DFT results

Calculations on CoNi4Si10 (C2/m) (-1.5% uniaxial strain along [010]) with DFT-PBE yield a unit-cell edge length a of 12.71 angstrom, a lattice parameter b of 3.776 angstrom, a unit cell dimension c of 9.406 angstrom, a volumetric mass density of 4.836 g/cm³, a mean NN distance of 2.326 angstrom and a d_min(Si–first shell) of 2.316 angstrom.
Calculations on H2CuSiO4 (Pm) with MACE-MPA-0 (machine-learned potential) (remark: without LO-TO splitting) yield a highest Γ-point phonon frequency of 2691 1/cm.
Calculations on CuCo5Te8 (F-43m) with vdW-DF-C09 yield a formation energy from the elements of 0.0 eV/atom.
Calculations on wurtzite LiF (P63mc) (-2% biaxial strain in the (0001) plane) with DFT-PBEsol (remark: without LO-TO splitting) yield a highest Γ-point phonon frequency of 560 1/cm. As measured, unstrained LiF (Fm-3m) has a highest zone-centre phonon of 305.2 cm⁻¹.
Calculations on a nanosheet of Sn3Se5Te with DFT-r2SCAN (remark: doubtful) yield a CBM depth below vacuum of 5.2 eV.
With DFT-PBE, we obtain for ordered PtGe0.25Si0.75 (Pmc21) (+2% [010] uniaxial strain) (remark: doubtful: the average over energy may be far from the value at the Fermi level itself, and can even change the other way) a near-Fermi-level density of states (DOS, window half-width ≈ 0.4 eV) of 0.275 states/eV per atom.
Calculations on Au3Ag2Cu2Al2 (P3m1) (on the lattice of Au3Ag2Cu2In2) with DFT-PBEsol yield a near-Fermi-level density of states (DOS, window half-width ≈ 0.2 eV) of 0.291 states/eV per atom.
Calculations on ThSbTe (P4/nmm) ((001) in-plane biaxial strain of +0.5%) with DFT-r2SCAN yield a unit-cell edge length a of 4.472 angstrom, a unit cell dimension c of 9.134 angstrom, a volumetric mass density of 8.751 g/cm³, a mean NN distance of 3.251 angstrom, a d_min(Te–first shell) of 3.312 angstrom and a longest Te–neighbour distance in the first coordination sphere of 3.356 angstrom.
With PET-OMat-S (machine-learned potential), we obtain for CrW2CN2 (Amm2) (-0.5% [100] uniaxial strain) a volume per atom of 10 Å^3/atom.
With PBE+D3(BJ), we obtain for Sn3ReS8 (P-6m2) a formation energy from the elements of -0.3 eV/atom.
Calculations on cubic CsO4Cl ((001) in-plane biaxial strain of +0.8%) with DFT-PBE yield an energy relative to the unstrained structure of -0.103 meV per atom and a mean in-plane stress (negative in compression) of 0.170 GPa.
Calculations on a nanosheet of ordered W0.5Mo0.5S2 (uniaxial ΔL/L_0 = +0.75% along the in-plane direction orthogonal to a shortest lattice vector) with DFT-PBE yield an energy relative to the unstrained structure of 0.687 meV per atom and a uniaxial membrane stress (negative in compression) of 0.963 N/m.
With DFT-r2SCAN, we obtain for SnWO5 (Pm) (+0.8% biaxial strain in the (001) plane) a theoretical lowest direct band-gap energy E_dir of 1.472 eV.
With DFT-PBE, we obtain for Zr6Co16Ga6Al (Fm-3m) a formation energy from the elements of -0.4 eV/atom.
Calculations on ordered Sn0.25Si0.75 (Cmcm) with DFT-PBEsol yield a compression modulus of 76 GPa.
Calculations on CsCdBr3 (P63/mmc) (+2% [11-20] uniaxial strain) with HSE06@PBE yield a theoretical lowest direct band-gap energy E_dir of 3.960 eV. As measured, unstrained CsCdBr3 (P63/mmc) has an optical gap of 4.1 eV (experimental value quoted from earlier work).
Calculations on Au2AgSn (P-6m2) with DFT-PBEsol yield a formation energy from the elements of 0.0 eV/atom.
With PET-OMat-S (machine-learned potential), we obtain for MgS3 (P-421m) (remark: doubtful: it relaxed to a cell whose proportions differ from the given one's by over 8%) a C44 of 0.91 GPa and a ν_VRH of 0.246.
Calculations on CdTiSb2 (P3m1) with SCAN yield an avg. Fermi velocity v_F of 2.222 10⁵ m/s.
Calculations on TaW2 (Fmmm) (+1.5% biaxial strain in (001), no Poisson relaxation) with EAM (force field) (remark: without LO-TO splitting) yield a highest Γ-point phonon frequency of 193 1/cm.
With DFT-PBE, we obtain for ordered InAs0.5Sb0.5 (R3m) a volume per atom of 33 Å^3/atom.
Calculations on ordered Sn0.25Si0.75O2 (P-4) with optB86b-vdW yield a theoretical lowest direct band-gap energy E_dir of 3.805 eV.
With DFT-PBE, we obtain for Pb2SnTiO6 (Fm-3m) a compression modulus of 152 GPa.
Calculations on TiSiO4 (F-43m) with optB88-vdW (remark: doubtful) yield a directional harmonic mean hole mass ⟨1/m_h*⟩⁻¹ of 1.655 m_0.